Calculated properties

Fe5Co4Pd intermetallic [P4/mmm]
functional: MACE-MPA-0 (machine-learned potential)
bulk elastic modulus: 192 GPa

InAl4P4As [I-4]
functional: r2SCAN meta-GGA
elastic stiffness constant C13: 62.39 GPa
elastic stiffness constant C33: 125.9 GPa
elastic stiffness constant C44: 61.20 GPa
Poisson's ratio (Voigt–Reuss–Hill average): 0.263
Vickers hardness HV from an empirical formula: 7.088 GPa
longitudinal acoustic velocity (polycrystalline average): 6.753 km/s

BaCuSO6 [P312]
functional: MACE-MPA-0 (machine-learned potential)
volume per atom: 14 A^3/atom

Mg2MnCl6 (magnesium manganese chloride) [C2/m], ferromagnetic (010) planes stacked antiferromagnetically
functional: r2SCAN+rVV10
magnetization M: 0.0 μB/atom

CrCo3 intermetallic [I4/mmm], (001)-plane biaxial strain: +1%
functional: SevenNet-0 (machine-learned potential)
strain energy Es: 0.680 meV per atom
avg. in-plane stress (+ = tension): 0.991 GPa

Co5Al2 intermetallic [R-3m]
functional: SevenNet-0 (machine-learned potential)
volume per atom: 11 A^3/atom

Na3GaI4 (sodium gallium iodide) [I4/mmm]
functional: PET-OMat-S (machine-learned potential)
elastic stiffness constant C44: 6.18 GPa
Poisson's ratio (Voigt–Reuss–Hill average): 0.274
longitudinal acoustic velocity (polycrystalline average): 2.666 km/s
transverse sound velocity vt of the polycrystalline aggregate: 1.486 km/s
Debye temperature ΘD from the average sound velocity: 149.9 K

K3AsP2 [C2/c]
functional: r2SCAN meta-GGA
average As-site bond length (2 nearest neighbors): 2.208 Å

ScPt6Ag intermetallic [P4/mmm]
functional: r2SCAN meta-GGA
calculated bandgap energy: 0.0 eV

L12 NbCo3 [Pm-3m], -1.6% uniaxial strain along [001]
functional: LDA+SOC
N(E) within ~0.2 eV of EF: 1.066 states/eV per atom
average Fermi velocity: 2.525 10⁵ m/s

Mn5CoSn6 intermetallic [Immm]
functional: BEEF-vdW
remark: doubtful: it includes the strain energy of another functional's geometry
ΔHf: 0.0 eV/atom

Y2PdMn3Ga4 intermetallic [P-4m2]
functional: HSE06 hybrid DFT
ΔHf: -0.5 eV/atom

In3Ga2As3Sb2 [I-4m2], -0.8% uniaxial strain along [100]
functional: r2SCAN meta-GGA
calculated bandgap energy: 0.0 eV

Ag2NiAu [P4/mmm], at 1.5 GPa
functional: PET-OMAD-S (machine-learned potential)
volume per atom: 15 A^3/atom

Co2NiAg3 intermetallic [P3m1]
functional: OFR2
N(E) within ~0.2 eV of EF: 0.873 states/eV per atom
degree of spin polarisation around EF: -64.89 %
highest spin magnetic moment among all atomic sites: 1.858 Bohr magnetons

C12H36Cl12O6S6Tc3 [P-1]
functional: BEEF-vdW
remark: doubtful
directionally averaged hole effective mass (harmonic mean): 6.443 m_0

LuSeO3F [P-1]
functional: r2SCAN meta-GGA
lattice constant a: 4.291 Å
lattice constant b: 6.447 Å
c-axis lattice parameter: 6.831 Å
density: 5.715 g/cm3
mean NN distance: 1.853 Å
shortest O nearest-neighbour distance: 1.676 Å
lab value: a = 6.45, b = 6.846, c = 4.281 Å (295 K, powder X-ray diffraction, on the paper's own axes)

CoNi4Cu3 intermetallic [Cmm2]
functional: EAM (force field)
volume per atom: 11 A^3/atom

CsYHgSe3 [Cmcm], +1.5% uniaxial strain along [010], other dimensions held
functional: r2SCAN meta-GGA
directionally averaged hole effective mass (harmonic mean): 0.493 m_0
strain energy Es: 0.630 meV per atom
uniaxial stress (tension positive): 0.477 GPa

PbN3Cl [P21/m]
functional: DFT (PBEsol)
bulk elastic modulus: 47 GPa

Nb2Co2GaBi intermetallic [I-42d]
functional: HSE06 hybrid DFT
volume per atom: 17 A^3/atom

Ba2SnTeS6 [Pmn21]
functional: r2SCAN meta-GGA
calculated minimum direct energy gap: 1.094 eV

CrSeBr (chromium selenide bromide) [C2/m], spin spiral, turn angle 120°
functional: HSE06 hybrid DFT
calculated bandgap energy: 2.0 eV

Cu4CdHgCl8 [Amm2], on the lattice of Cu4CdHgBr8
functional: HSE06 hybrid DFT
calculated bandgap energy: 2.0 eV